PBE+U predicts that GdAgSi2 [#12] has a volume of 20 Å3/atom.
PET-OMAD-S (machine-learned potential) predicts that BaCaTi2O6 [#225] ((110)-plane biaxial strain: +3%) has a volume of 12 Å3/atom.
PBEsol predicts that CdO [P42/mnm] has a volume of 17 Å3/atom. Experiment gives CdO (Fm-3m) a volume of 12.94 Å³/atom (diffraction).
Stillinger-Weber (force field) predicts that ordered ZnS0.5Se0.5 [#115] ((100)-plane biaxial strain: +3%) has a volume of 22 Å3/atom.
PBEsol predicts that Ba2AlVO6 [#25] has a volume of 12 Å3/atom.
SevenNet-0 (machine-learned potential) predicts that BaSrBi [I4/mmm] has a volume of 43 Å3/atom.
GFN1-xTB (tight binding) predicts that NbWS3Se [P3m1] (+1.5% biaxial strain in the (0001) plane) (remark: doubtful: it relaxed to a cell whose proportions differ from the given one's by over 8%) has a volume of 17 Å3/atom.
SevenNet-l3i5 (machine-learned potential) predicts that LaAuCdCu [#216] (under 8 GPa pressure) has a volume of 20 Å3/atom.
PBEsol gives Cu3Ge [#187] ((0001)-plane biaxial strain: +0.75%) a volume of 13 Å3/atom.
MEAM (force field) predicts that hcp Ir [P63/mmc] (-2% biaxial strain in the (0001) plane) has a volume of 14 Å3/atom. As measured, unstrained Ir (Fm-3m) has a volume of 14.15 Å³/atom (diffraction).
PET-MAD-S 1.6 (machine-learned potential) predicts that InGa2BN4 [#156] (under 12 GPa pressure) has a volume of 10 Å3/atom.
PBEsol predicts that HfZrSi4N8 [#6] has a volume of 12 Å3/atom.
PBEsol gives NbRh [#51] a volume of 15 Å3/atom. Measurements on NbRh (Pmma) find a volume of 15.25 Å³/atom (diffraction).
PBEsol predicts that rock-salt YN [#225] has a volume of 14 Å3/atom. Experimentally, YN (Fm-3m) has a volume of 14.65 Å³/atom (diffraction).
PBEsol gives Ge2SnN4 [P21/m] a volume of 14 Å3/atom.
LDA gives InGaPSb [#25] a volume of 26 Å3/atom.
SevenNet-0 (machine-learned potential) predicts that La3ScIn4 [#107] has a volume of 29 Å3/atom.
CHGNet 0.3.0+D3(BJ) (machine-learned potential) gives WS2 [#194] a volume of 18 Å3/atom. As measured, WS2 (P63/mmc) has a volume of 17.68 Å³/atom (diffraction).
PBEsol predicts that HfZr2NbO8 [#115] (under 8 GPa pressure) has a volume of 10 Å3/atom.
PBE gives Cd5HgS3Te3 [#156] ((11-20)-plane biaxial strain: +2%) a volume of 32 Å3/atom.
PET-OMAD-S (machine-learned potential) predicts that ZrNb [#166] has a volume of 20 Å3/atom.
PET-OMat-S+D3(BJ) (machine-learned potential) predicts that Cs4MnAs2Cl12 [R-3m] (-0.75% uniaxial strain along [1-100]) has a volume of 29 Å3/atom.
PBEsol predicts that Al4P2AsSb [#25] (+1.5% strain applied along the [001] axis) has a volume of 23 Å3/atom.
r²SCAN+rVV10 predicts that Sr2HfTiO6 [#123] has a volume of 13 Å3/atom.